DFT results

1. zinc-blende CdTe (F-43m): DFT (PBEsol) cell parameter a 6.470 Å, crystallographic density D<sub>x</sub> 5.887 g/cm³, mean distance to the closest neighbouring atom 2.801 Å, shortest Te–X distance (X in the first shell) 2.801 Å, distance from tellurium to the furthest atom in its first coordination sphere 2.801 Å; vs experiment: a = 6.477 Å (sphalerite, 298 K), density = 5.85 g/cm³ (300 K)
2. cubic indium nitride: DFT (PBEsol) cell parameter a 4.989 Å, crystallographic density D<sub>x</sub> 6.891 g/cm³, mean distance to the closest neighbouring atom 2.160 Å, average bond length from N to its 4 closest atoms 2.160 Å; vs experiment: a = 4.98 Å (cubic, 300 K), density = 6.97 g/cm³ (cubic, X-ray)
3. GaN (gallium nitride), -2% [0001] uniaxial strain: DFT (PBEsol) cell parameter a 3.196 Å, c 5.082 Å, crystallographic density D<sub>x</sub> 6.186 g/cm³, mean distance to the closest neighbouring atom 1.936 Å, shortest N–X distance (X in the first shell) 1.936 Å, distance from nitrogen to the furthest atom in its first coordination sphere 1.942 Å; vs experiment: unstrained GaN (hexagonal, P63mc): a = 3.189, c = 5.185 Å; unstrained GaN (wurtzite, P63mc): density = 6.1 g/cm³ (300 K)
4. B1 Ga1 N1 P1 (No. 156): DFT (PBEsol) cell parameter a 3.179 Å, c 5.352 Å, crystallographic density D<sub>x</sub> 4.448 g/cm³, mean distance to the closest neighbouring atom 1.773 Å, shortest B–X distance (X in the first shell) 1.576 Å, distance from boron to the furthest atom in its first coordination sphere 1.576 Å
5. cubic CsCdCl3 (Pm-3m), at 1 GPa: r2SCAN meta-GGA cell parameter a 5.214 Å, crystallographic density D<sub>x</sub> 4.119 g/cm³, mean distance to the closest neighbouring atom 2.823 Å, shortest Cl–X distance (X in the first shell) 2.607 Å, distance from chlorine to the furthest atom in its first coordination sphere 2.607 Å, relative volume change -2.560 %; vs experiment: CsCdCl3 (P63/mmc) at ambient pressure: density = 3.96 g/cm³ (single crystal, measured density); CsCdCl3 (Pm-3m) at ambient pressure: a = 5.2 Å (diffraction)
6. La1 Zn1 (No. 221): DFT (PBEsol) cell parameter a 3.688 Å, crystallographic density D<sub>x</sub> 6.763 g/cm³, mean distance to the closest neighbouring atom 3.194 Å, shortest La–X distance (X in the first shell) 3.194 Å, distance from lanthanum to the furthest atom in its first coordination sphere 3.194 Å; vs experiment: a = 3.76 Å (B2)
7. vacancy-ordered double perovskite cesium tin(IV) chloride (No. 225), at 4.5 gigapascals: DFT (PBEsol) cell parameter a 9.679 Å, crystallographic density D<sub>x</sub> 4.375 g/cm³, mean distance to the closest neighbouring atom 2.648 Å, shortest Cl–X distance (X in the first shell) 2.427 Å, distance from chlorine to the furthest atom in its first coordination sphere 2.427 Å, relative volume change -18.14 %; vs experiment: Cs2SnCl6 (cubic vacancy-ordered perovskite, Fm-3m) at ambient pressure: a = 10.372 Å (powder XRD)
8. LiF (lithium fluoride): DFT (PBEsol) cell parameter a 4.003 Å, crystallographic density D<sub>x</sub> 2.687 g/cm³, mean distance to the closest neighbouring atom 2.001 Å, average bond length from Li to its 6 closest atoms 2.001 Å; vs experiment: a = 4.017 Å, density = 2.63 g/cm³ (cubic)
9. BaAlGeH (P3m1), -1% biaxial strain in the (0001) plane: DFT (PBEsol) cell parameter a 4.286 Å, c 5.143 Å, crystallographic density D<sub>x</sub> 4.829 g/cm³, mean distance to the closest neighbouring atom 2.137 Å, shortest Ge–X distance (X in the first shell) 2.513 Å, distance from germanium to the furthest atom in its first coordination sphere 2.513 Å; vs experiment: unstrained BaAlGeH (P3m1): a = 4.344 Å (295 K, powder X-ray diffraction)
10. C (carbon) (No. 166), at 1 gigapascals: rev-vdW-DF2 cell parameter a 2.463 Å, c 19.99 Å, crystallographic density D<sub>x</sub> 2.280 g/cm³, mean distance to the closest neighbouring atom 1.422 Å, shortest C–X distance (X in the first shell) 1.422 Å, distance from carbon to the furthest atom in its first coordination sphere 1.422 Å; vs experiment: C (phase not stated) at ambient pressure: density = 2.25 g/cm³ (black form)
11. zinc-blende InSb (F-43m): DFT (PBEsol) cell parameter a 6.521 Å, crystallographic density D<sub>x</sub> 5.666 g/cm³, mean distance to the closest neighbouring atom 2.824 Å, minimum distance from In to any other atom 2.824 Å; vs experiment: a = 6.478 Å (300 K), density = 5.775 g/cm³ (cubic, 300 K)
12. Al1 Ru1 Ti2 (No. 123): DFT (PBEsol) cell parameter a 3.113 Å, c 6.147 Å, crystallographic density D<sub>x</sub> 6.239 g/cm³, mean distance to the closest neighbouring atom 2.660 Å